Simulation summary

1. NbWSi4 (space group P21/m, monoclinic): PBE density of states within about 0.4 eV of the Fermi energy 0.254 states/eV per atom
2. CaMnSb2 (space group I4/mmm): PET-OMat-S (machine-learned potential) (remark: not the ground state; without LO-TO splitting) top zone-centre optical mode 206 cm-1
3. NaLuS2 (space group R-3m): LDA mean atomic volume 20.3 Å^3/atom [measured: volume = 21.69 Å³/atom (300 K, diffraction)]
4. MgBe3O4 (space group P3m1, trigonal): PBE elastic tensor component C33 395.2 GPa, elastic tensor component C44 48.58 GPa
5. RbNaHI (space group P4mm, tetragonal), under uniaxial strain of +2% in the [001] direction: PBE lowest zone-center optical phonon frequency (negative if imaginary) 35.15 cm-1, relative permittivity εr (electronic contribution, averaged over directions) 2.758, directionally averaged long-wavelength refractive index 1.661, optical birefringence (extraordinary minus ordinary) -0.056
6. MgCd3S3Se (space group Pm, monoclinic): PBE CBM effective mass 0.15 m_e
7. Ba2ZrSnO6 (space group Fm-3m, cubic), under +1.2% shear between [001] and [110]: PBEsol lowest zone-center optical phonon frequency (negative if imaginary) 24.02 cm-1, relative permittivity εr (electronic contribution, averaged over directions) 4.682, directionally averaged long-wavelength refractive index 2.164
8. Zr4Ti2NbN7 (space group R-3m): MACE-MPA-0 (machine-learned potential) G_VRH 125.7 GPa, E_Hill 325.2 GPa, elastic tensor component C11 420.5 GPa, elastic tensor component C12 169.9 GPa, elastic tensor component C13 198.4 GPa, elastic tensor component C33 386.5 GPa
9. PrCr3B3 (space group P63/mmc, hexagonal): PBE mean atomic volume 13.4 Å^3/atom
10. SnPtSe4, two-dimensional (2D) nanosheet, uniaxially strained in-plane by +1.2%, normal to a shortest lattice vector: LDA calculated direct gap Eg,dir 1.205 eV
11. Re6Co2PbO18 (space group R-3m, rhombohedral): r2SCAN highest spin magnetic moment among all atomic sites 2.050 Bohr magnetons
12. Rb2Fe2Ge2O7 (space group Cm, monoclinic): r2SCAN calculated band gap on the k-point mesh, which may exceed the true gap (0 if below 0.1 eV) 0.00 eV
13. Li2TaNbO6 (space group C2, monoclinic), (001) plane strained biaxially by -1.5%: PBE calculated band gap 3.76 eV
14. NiSiN2 (space group P3m1), +4.5% shear strain between [11-20] and [0001]: PBEsol average distance from each atom to its closest neighbor 1.777 Å, minimum first-shell coordination distance d_min of Si 1.734 Å, distance from Si to its farthest first-shell neighbor 1.788 Å
15. NaMnO2 (space group P-1, triclinic): PBEsol magnetic moment per atom 0.00 μB per atom
16. Zn2Al3InSe8 (space group C2): PET-MAD-S 1.6 (machine-learned potential) B0 42 GPa